[r²SCAN] PbSn2ZnS4 (space group Cm): one-third of the trace of the high-frequency dielectric tensor = 8.886, long-wavelength index of refraction (isotropic average) = 2.981
[optB86b-vdW] MgPtO3 (space group R3c): calculated band gap = 1.3 eV
[HSE] ZrTi2S5Se (space group Cm): calculated band gap = 0.7 eV
[AM05] L12 Pt3Fe (space group Pm-3m): electronic density of states near the Fermi level (within about 0.4 eV) = 1.148 states/eV per atom, electron spin polarization in an energy window around EF = -40.38 %, largest single-site spin moment (m_max) = 3.230 μB [measured: ordered moment 3.3 μB (for Fe, neutron diffraction)]